Simulation summary

YScGaN3 (Imm2) / PET-OMAD-S (machine-learned potential) / formation energy per atom -1.27 eV atom⁻¹
Sn$_{5}$In$_{2}$ (C2/m) / DFT (PBE) / DOS within ~0.2 eV of E$_{F}$ 0.516 states/eV per atom
NbTa2CN2 (P-6m2) / PET-OMAD-S (machine-learned potential) / C44 163.2 GPa / Voigt-Reuss-Hill Poisson ratio ν$_{VRH}$ 0.253 / longitudinal sound velocity v$_{l}$ (polycrystalline) 6.464 km/s / polycrystalline transverse sound velocity 3.716 km/s / Θ$_{D}$ (elastic) 554.9 K
ZnSnO3 (R32), started as R32 / PW91 / m$_{e}$* 0.19 mₑ
MgSiN$_{2}$ (P3m1), +0.5% biaxial strain in the (0001) plane / RPBE (remark: without LO-TO splitting) / highest Γ-point phonon frequency 1010 1/cm; vs experiment: unstrained MgSiN2 (wurtzite-derived orthorhombic, Pna21): highest zone-centre phonon = 1026 cm⁻¹ (powder, Raman)
WC (P63mc), on the lattice of WN / SCAN / average electron speed at the Fermi level 4.040 10⁵ m/s
Pt$_{2}$HfBa (Amm2) / PET-OMAD-S (machine-learned potential) / Voigt–Reuss–Hill shear modulus 14.55 GPa / polycrystalline Young's modulus (Hill) 40.72 GPa / Voigt-Reuss-Hill Poisson ratio ν$_{VRH}$ 0.399 / longitudinal sound velocity v$_{l}$ (polycrystalline) 2.724 km/s / polycrystalline transverse sound velocity 1.116 km/s / Θ$_{D}$ (elastic) 128.5 K
rutile SnO2 (P42/mnm) / SevenNet-0 (machine-learned potential) (remark: without LO-TO splitting) / highest Γ-point phonon frequency 699 1/cm; vs experiment: highest zone-centre phonon = 779.5 cm⁻¹ (rutile, powder, 80 K, Raman spectroscopy)
Ti$_{3}$ScN$_{4}$ (Pm-3m) / DFT (PBEsol) / density 5.226 g/cm^3 / mean nearest-neighbour distance 2.134 Å / lattice parameter a 4.268 Å / mean Ti-site bond distance (CN = 6) 2.134 Å
cubic perovskite CsCaCl3 (Pm-3m) / DFT (LDA) / calculated E$_{g}$ (direct) 5.461 eV
Mn2FeZnC (P4/mmm), +1.6% uniaxial strain along [001], other dimensions held / DFT (PBE) / calculated band gap 0.00 eV
AuLi$_{3}$ (Fm-3m) / PET-OMAD-S (machine-learned potential) / Voigt–Reuss–Hill shear modulus 12.13 GPa / polycrystalline Young's modulus (Hill) 32.80 GPa / C11 40.55 GPa / C12 35.14 GPa / C44 28.75 GPa / Voigt-Reuss-Hill Poisson ratio ν$_{VRH}$ 0.352